{"compound": "Ta3TiC2Si2", "space_group": "P3m1", "method": "rev-vdW-DF2", "N(E) within ~0.2 eV of EF [states/eV per atom]": 0.414}
{"compound": "Rh-Al compound Rh5Al3", "space_group": "Cmmm", "method": "DFT (PBEsol)", "N(E) within ~0.2 eV of EF [states/eV per atom]": 0.640}
{"compound": "BeCN2", "space_group": "I-42d", "system": "(001) in-plane biaxial strain of +0.75%", "method": "PET-MAD-S 1.6 (machine-learned potential)", "mean atomic volume [A^3/atom]": 9.6}
{"compound": "copper cadmium indium selenide Cu2CdIn2Se5", "space_group": "Cm", "method": "MACE-MPA-0+D3(BJ) (machine-learned potential)", "shear modulus (VRH average) [GPa]": 16.30, "VRH-averaged elastic modulus E [GPa]": 44.63, "VRH Poisson's ratio": 0.369, "polycrystalline longitudinal sound velocity [km s⁻¹]": 3.712, "polycrystalline shear wave velocity [km s⁻¹]": 1.693, "Debye characteristic temperature from elastic data [K]": 193.7}
{"compound": "MgPbSSe", "space_group": "R3m", "system": "-2.4% uniaxial strain parallel to [0001]", "method": "DFT (PBEsol)", "remark": "without LO-TO splitting", "maximum zone-center phonon frequency (no LO-TO splitting) [cm⁻¹]": 231}
{"compound": "C40 TaSi2", "space_group": "P6422", "system": "+1.5% biaxial strain in the (0001) plane", "method": "HSE06 hybrid DFT", "N(E) within ~0.2 eV of EF [states/eV per atom]": 0.250}
{"compound": "Gd2CuO4", "space_group": "I4/mmm", "system": "-1.6% uniaxial strain along [100]", "method": "MACE-MPA-0 (machine-learned potential)", "energy relative to the unstrained structure [meV atom⁻¹]": 2.057, "uniaxial tensile stress (negative in compression) [GPa]": -3.197}
{"compound": "B5PAs3Sb", "space_group": "R3m", "system": "(0001) in-plane biaxial strain of +1%", "method": "HSE06 hybrid DFT", "calculated energy gap [eV]": 1.18}
{"compound": "cesium lithium lutetium iodide Cs2LiLuI6", "space_group": "P4/mmm", "system": "P4/mmm configuration, 67% heteroatomic pairs", "method": "HSE06 hybrid DFT", "calculated energy gap [eV]": 3.82}
{"compound": "Mg2P2O7", "space_group": "P2_1/c", "method": "PBEsol+U", "me* [m_e]": 0.45}
{"compound": "GeClF3", "space_group": "Cmc2_1", "system": "at 4 GPa", "method": "HSE06+D3", "lowest zone-center optical phonon frequency (negative if imaginary) [cm⁻¹]": -36.45}
{"compound": "In6NSb2PAs2", "space_group": "Cm", "system": "(001) in-plane biaxial strain of +2.4%", "method": "r2SCAN meta-GGA", "distance from Sb to its farthest first-shell neighbor [Å]": 2.962, "strain component in the direction normal to (001) [%]": -2.519}
{"compound": "silver aluminum selenide AgAlSe2", "space_group": "P3m1", "observed": "AgAlSe2 (I-42d): band gap = 2.55 eV", "method": "DFT-LDA", "calculated minimum direct energy gap [eV]": 0.850}
{"compound": "strontium hafnium zirconium antimonide Sr2HfZrSb4", "space_group": "P2/m", "method": "HSE06 hybrid DFT", "N(E) within ~0.2 eV of EF [states/eV per atom]": 0.134}
{"compound": "tungsten selenide WSe2", "space_group": "P-6m2", "observed": "WSe2 (P-6m2): optical gap = 1.66 eV (film, 1 layer, 300 K, micro-photoluminescence)", "method": "DD-r2SCANH", "calculated energy gap [eV]": 1.92}
{"compound": "GaB5P6", "space_group": "P3m1", "system": "(10-10) in-plane biaxial strain of +3%, no out-of-plane cell relaxation", "method": "r2SCAN meta-GGA", "N(E) within ~0.4 eV of EF [states/eV per atom]": 0.059, "energy relative to the unstrained structure [meV atom⁻¹]": 26.36, "average in-plane stress (tensile positive) [GPa]": 10.51}
{"compound": "lead yttrium niobium oxide Pb2YNbO6", "space_group": "C2/m", "method": "r2SCAN meta-GGA", "average Y-site bond length (6 nearest neighbors) [Å]": 2.256}
{"compound": "Cu6Ge", "space_group": "R-3m", "method": "HSE06 hybrid DFT", "N(E) within ~0.2 eV of EF [states/eV per atom]": 0.216}
{"compound": "SbS2", "space_group": "Pa-3", "method": "r2SCAN+D3(BJ)", "ΔHf [eV per atom]": -0.07}
{"compound": "Bi2ScS4I", "space_group": "C2/m", "method": "HSE06 hybrid DFT", "calculated minimum direct energy gap [eV]": 2.480}
{"compound": "gold niobium nitride AuNbN2", "space_group": "R-3m", "method": "DFT (PBEsol)", "remark": "without LO-TO splitting", "maximum zone-center phonon frequency (no LO-TO splitting) [cm⁻¹]": 739}
{"compound": "Cs4KCuO2Te", "space_group": "P4/mmm", "method": "r2SCAN meta-GGA", "density [g/cm³]": 4.042, "nearest-neighbor distance averaged over all atoms [Å]": 2.674, "unit cell dimension a [Å]": 6.043, "cell length c [Å]": 8.931, "average Te-site bond length (12 nearest neighbors) [Å]": 4.008}
{"compound": "La2SbSe", "space_group": "P4/mmm", "method": "AM05", "remark": "doubtful: it includes the strain energy of another functional's geometry", "energy difference ΔE with respect to the R-3m ordered configuration [meV atom⁻¹]": 10.73}
{"compound": "cobalt nickel boride CoNi7B4", "space_group": "Amm2", "system": "+1% uniaxial strain parallel to [001]", "method": "SOGGA", "calculated energy gap [eV]": 0.00}
{"compound": "Nb-Ru compound Nb3Ru", "space_group": "Cmcm", "method": "DFT-LDA", "calculated energy gap [eV]": 0.00}
{"compound": "Co-Rh-Al compound CoRhAl", "space_group": "F-43m", "method": "r2SCAN meta-GGA", "magnetic moment per atom [μ_B/atom]": 0.79}
{"compound": "Pd-Al-Sn compound Pd2AlSn", "space_group": "P2_1/c", "system": "-1.6% uniaxial strain parallel to [001]", "method": "DFT (PBEsol)", "mean atomic volume [A^3/atom]": 17.0}
{"compound": "Cr-Fe-Al compound CrFe5Al2", "space_group": "I4/mmm", "method": "DFT-LDA", "ΔHf [eV per atom]": -0.25}
{"compound": "In2Ga3AsSb4", "space_group": "R3m", "method": "PET-OMat-S (machine-learned potential)", "remark": "without LO-TO splitting", "maximum zone-center phonon frequency (no LO-TO splitting) [cm⁻¹]": 231}
{"compound": "C2CdN2Se2", "space_group": "P2_1/c", "method": "vdW-DF3-opt2", "ΔHf [eV per atom]": 0.27}
{"compound": "Mg5Se4Te", "space_group": "I4/m", "method": "QSGW", "calculated energy gap [eV]": 3.04}
{"compound": "barium strontium cadmium telluride Ba2SrCdTe4", "space_group": "Imma", "system": "Imma configuration, 62% heteroatomic pairs", "method": "r2SCAN meta-GGA", "me* [m_e]": 0.18}